* hexagonal Sr2Ir2I in P-6m2: GGA-PBEsol volume per atom 28.6 Å^3/atom
* trigonal LaGeI in P-3m1: r²SCAN+rVV10 volume per atom 32.4 Å^3/atom
* orthorhombic EuRu2C2 in Fddd: r²SCAN volume per atom 13.8 Å^3/atom
* ThIr2Al3 in P6/mmm: r²SCAN volume per atom 17.7 Å^3/atom
* CuPt6S14 in P-1: r²SCAN volume per atom 19.9 Å^3/atom
* hexagonal Ba2Rh9B6 in P6/mmm: r²SCAN volume per atom 14.3 Å^3/atom
* cubic FeBe3 in Pm-3m, no spin: GGA-PBE volume per atom 8.3 Å^3/atom
* cubic Ni3Be in Pm-3m, no spin: GGA-PBE volume per atom 10.1 Å^3/atom
* orthorhombic lutetium(III) telluride (Lu2Te3) in Fddd: r²SCAN+rVV10 volume per atom 32.5 Å^3/atom
* Heusler Pd2HfAl in Fm-3m: r²SCAN volume per atom 16.3 Å^3/atom
* hexagonal RaTh2Au2Si4 in P-6m2: GGA-PBE volume per atom 23.8 Å^3/atom
* monoclinic Mo2SbSe2 in P21/m: r²SCAN volume per atom 20.3 Å^3/atom
* tetragonal Lu5Pt2Ga in I4/mcm: r²SCAN volume per atom 23.0 Å^3/atom
* trigonal Ni3Pb2As2 in P-3m1: r²SCAN volume per atom 18.3 Å^3/atom
* tetragonal tungsten diiodide dioxide (WO2I2) in I4/mmm: vdW-DF-cx volume per atom 24.3 Å^3/atom
* AlReO4 in C2/m: GGA-PBE volume per atom 10.0 Å^3/atom
* tetragonal NaTmF4 in I41/amd: r²SCAN volume per atom 12.5 Å^3/atom
* tetragonal Na3MgSbS in P4/nmm: r²SCAN+rVV10 volume per atom 25.5 Å^3/atom
* orthorhombic LiInCO4 in Pnma: GGA-PBEsol volume per atom 9.7 Å^3/atom
* monoclinic NiTi2S4 in C2/m: r²SCAN+rVV10 volume per atom 16.0 Å^3/atom
* rhombohedral LuInSe2 in R-3m: r²SCAN+rVV10 volume per atom 26.9 Å^3/atom
* rhombohedral Na3YH2O2 in R-3m: r²SCAN volume per atom 13.8 Å^3/atom
* K2CaRuH6 in Fm-3m: r²SCAN+rVV10 volume per atom 12.6 Å^3/atom
* monoclinic Pb2HfO6 in P21/c: HSE06+D3 volume per atom 12.8 Å^3/atom
* tetragonal Cs2GeI4 in I4/mmm: optB86b-vdW volume per atom 46.0 Å^3/atom
* cubic NaLiBa2H6 in Fm-3m: r²SCAN volume per atom 13.9 Å^3/atom
* ReO(PO4) in P4/n: r²SCAN volume per atom 11.8 Å^3/atom
* orthorhombic Sm2Bi4O9 in P21212: r²SCAN volume per atom 17.4 Å^3/atom
* Ca2AgGa in Amm2: r²SCAN volume per atom 26.4 Å^3/atom
* Sr3ScGaO6 in R-3c: r²SCAN volume per atom 13.5 Å^3/atom
* B2 TmMg in Pm-3m: r²SCAN volume per atom 26.3 Å^3/atom [measured: volume 26.24 Å³/atom (diffraction)]
* tetragonal TiRu2Si2 in I4/mmm: r²SCAN volume per atom 13.8 Å^3/atom